BiCd4O(BO3)3 (Cm): theory against experiment

Volume
- calculated, HSE06 hybrid DFT: 12.29 Å³/atom
- calculated, r²SCAN+rVV10: 12.08 Å³/atom
- calculated, DFT (PBE): 12.7 Å³/atom
- calculated, r2SCAN meta-GGA: 12.22 Å³/atom
- expt.: 12.21 Å³/atom (293 K, diffraction)